LaZn2GaGe in Imm2
functional: PBEsol+D3(BJ)
calculated bandgap energy: 0.00 eV

Ga₃AlSb₄ in Cm
functional: HSE06
calculated bandgap energy: 0.53 eV

Mg3CdO4 in Cmmm, at 15 GPa
functional: HSE06
calculated bandgap energy: 4.31 eV

half-Heusler NbIrGe, -1.5% [111] uniaxial strain
functional: r²SCAN50
calculated bandgap energy: 3.61 eV

FeB-type lanthanum monosilicide
functional: HSEsol
calculated bandgap energy: 0.00 eV
measured: band gap 0 eV (metallic, no gap)

HfTaNbSi₆ in P2
functional: HSE06
calculated bandgap energy: 0.00 eV

LaFe₂C₂ in Fmmm
functional: optB88-vdW
calculated bandgap energy: 0.00 eV

Mg2PSb3 in Cmc21
functional: N12
calculated bandgap energy: 0.20 eV

NiAuSn₂ in P3̄m1
functional: HSE06
calculated bandgap energy: 0.00 eV

B2 PdIn, -2% (111) biaxial strain
functional: HSE06
calculated bandgap energy: 0.00 eV
measured: unstrained PdIn (B2, Pm-3m): band gap 0 eV (a metal, no gap)

21R-SiC in R3m
functional: TASK
calculated bandgap energy: 2.52 eV
measured: band gap 2.86 eV (21R, 4.2 K, indirect, exciton gap (exciton binding energy not added))

BaTcN3 in Cmcm
functional: HSE06
calculated bandgap energy: 0.00 eV

CuPdAg₄ in C2/m
functional: r2SCAN
calculated bandgap energy: 0.00 eV

Ba₂IrNiO₆ in Fm3̄m, +1% (001) biaxial strain
functional: LDA
calculated bandgap energy: 0.00 eV

TiRuSi in I4mm
functional: HSE06
calculated bandgap energy: 0.00 eV

Ca₃Cu₂Zn₂P₄ in P3̄m1, -3% [0001] uniaxial strain
functional: HSE06
calculated bandgap energy: 0.84 eV

In3AlAs3N in R3m
functional: HSE06
calculated bandgap energy: 0.00 eV

Rh2O3(II)-type diindium trioxide, -1.5% (010) biaxial strain
functional: r2SCAN
calculated bandgap energy: 1.65 eV
measured: unstrained In2O3 (Ia-3): band gap 2.6 eV (298 K, indirect)

AISe in Pmn2₁
functional: PBEsol
calculated bandgap energy: 0.00 eV
measured: AgInSe2 (chalcopyrite, I-42d): band gap 1.24 eV (300 K)

Sc₄As₃S in Cmmm, constrained to the Sc₄As₃Se lattice
functional: LAK
calculated bandgap energy: 0.00 eV

CaMgTl₂I₆ in Pm
functional: HSE06
calculated bandgap energy: 3.48 eV

PbZn₃Se₂Te₂ in Amm2
functional: PBEsol
calculated bandgap energy: 0.73 eV

LiHf₄InC₂ in P6̄m2
functional: HSE06
calculated bandgap energy: 0.00 eV

KLiZnTe2 in P3m1
functional: HSE06
calculated bandgap energy: 1.69 eV

RuTiAl in I4mm
functional: HSE06
calculated bandgap energy: 0.00 eV

In₂AlN₃ in P6₃mc
functional: evGW0@r²SCAN
remark: doubtful: differences from other cells or methods may come from unequal k-meshes, smearings or other settings
calculated bandgap energy: 1.20 eV

magnesium carbodiimide in P6₃/mmc, +2.25% shear, axes [11̄00] and [112̄0]
functional: r2SCAN
calculated bandgap energy: 4.08 eV

ScLiS₂ in P3m1
functional: PBEsol
calculated bandgap energy: 1.72 eV

calcium zinc oxysulfide in P3m1
functional: WC
calculated bandgap energy: 2.52 eV
measured: CaZnOS (P63mc): optical gap 4.5 eV (the peak of the host exciton's band, not its onset, at 10 K, by luminescence excitation spectroscopy, on a powder)

InAl3AsBi3 in Amm2
functional: HSE06
calculated bandgap energy: 0.00 eV

RuCuO₃ in Pmmm
functional: HSE06
calculated bandgap energy: 0.00 eV

WTeO₆ in R3̄
functional: PBEsol
calculated bandgap energy: 1.83 eV